First-principles data

crystal  space group  case  method  remark  result  measured
CuPt-ordered Ga2PAs  R3m  -  DFT-PBE  -  calculated band gap 0.7 eV  Ga2PAs (alloy, F-43m): band gap = 2.0 eV (300 K)
CuNaO  I4/mmm, no. 139  under biaxial strain of +2% in the (001) plane  DFT-PBEsol  -  volume 15 Å³ per atom  unstrained CuNaO (I4/mmm): volume = 15.27 Å³/atom (diffraction)
Au3CuSn4  P-3m1  -  rSCAN  doubtful: it includes the strain energy of another functional's geometry  formation energy -0.1 eV per atom  -
ilmenite-type MnGeO₃  R-3, no. 148  uniaxial strain ε = +2% along [0001]  DFT-PBEsol  doubtful  hole mass (harmonic mean over directions) 2.429 m_e  -
Mo₅WN₆  C2/m, no. 12  -  PET-OMAD-S (machine-learned potential)  -  lowest optical phonon at the zone centre (negative if imaginary) 125.8 cm⁻¹  -
InPtLaSi₂  Pmm2, no. 25  -  DFT-PBE  -  volume 21 Å³ per atom  -
perovskite KCoF3  Pm-3m  -  DFT-PBEsol  not the ground state  volume 13 Å³ per atom  volume = 13.49 Å³/atom (diffraction)
ZnCdCa₂S₄  P4/mmm, no. 123  -  DFT-PBE  doubtful  density of states within about 0.2 eV of the Fermi level 0.054 states/eV per atom  -
PdCo  Pm-3m, no. 221  -  DFT-PBEsol  doubtful  mean Fermi velocity 2.359 10⁵ m/s  -
HfSi₅N₈  R-3m, no. 166  -  DFT-r2SCAN  -  lowest optical phonon at the zone centre (negative if imaginary) 110.6 cm⁻¹; mean electronic relative permittivity 5.715; long-wavelength refractive index (mean over directions) 2.391  -
ZrHfN₂  P-6m2, no. 187  under biaxial strain of +1.6% in the (0001) plane  DFT-PBE  -  lattice constant a 3.222 Å; lattice constant c 5.434 Å; density 10.12 g/cm³; mean distance to the nearest neighbour 2.297 Å; shortest distance from Hf to its first shell of neighbours 2.291 Å; longest distance from Hf to its first shell of neighbours 2.291 Å  -
SnFe₂Si  P-6m2, no. 187  -  DFT-PBEsol  -  net magnetic moment 0.7 μB per atom  -
NaYGe2O6  P4/mmm  at 16 GPa  DFT-PBEsol  -  change in volume -6.590 %  -
RbNbN2  R-3m  -  PW91  -  mean electron effective mass 0.48 electron masses  -
SiO₂  C2, no. 5  under biaxial strain of +1% in the (001) plane  DFT (LDA)  -  energy relative to the unstrained cell 1.051 meV/atom; mean in-plane stress, positive in tension 1.018 GPa  -
GeSi₃O₈  P321, no. 150  P321 ordered phase, 50% dissimilar pairs  DFT-PBEsol  -  density 2.415 g/cm³; mean distance to the nearest neighbour 1.626 Å; lattice constant a 5.083 Å; lattice constant c 17.51 Å  -
Mo₃TaS₆Se₂  Imm2, no. 44  uniaxial strain ε = +2% along [100]  AM05  doubtful  density of states within about 0.4 eV of the Fermi level 0.232 states/eV per atom  -
Bi₂Ag₃SbS₆  P-3m1, no. 164  -  DFT-PBE  doubtful: the gap is so narrow that the bands may be inverted  hole mass (harmonic mean over directions) 0.277 m_e  -
Sb₂STe₂  -  isolated sheet, +2.25% in-plane biaxial strain  PBE+D3  -  lowest optical phonon at the zone centre (negative if imaginary) 21.62 cm⁻¹  -
LaLi₂  Fd-3m, no. 227  -  WC  -  formation energy 0.1 eV per atom  -
MoHfSe₄  P-3m1, no. 164  (0001) biaxial strain, ε∥ = +1.5%, ε⊥ = 0  rev-vdW-DF2  -  density of states within about 0.4 eV of the Fermi level 0.174 states/eV per atom  -
Hf2SSe3  C2  -  DFT-PBEsol  -  hole mass (harmonic mean over directions) 1.962 m_e  -
RuB4  Pnnm  +1.2% uniaxial strain along [100]  DFT-PBE  -  density of states within about 0.2 eV of the Fermi level 0.262 states/eV per atom; energy relative to the unstrained cell 0.989 meV/atom; uniaxial stress, positive in tension 2.926 GPa  -
Ca4PdO6  R-3c  -2.4% biaxial strain in the (0001) plane  PET-MAD-S 1.6 (machine-learned potential)  -  volume 12 Å³ per atom  -